First-principles data

LiV2I6 (Fdd2) by r²SCAN+rVV10 => average volume per atom 32 A^3/atom
CaB2O4 (calcium metaborate) (P21), non-spin-polarized by r²SCAN+U => average volume per atom 9 A^3/atom; vs lab value: CaB2O4 (Pccn): volume 10.35 Å³/atom (diffraction)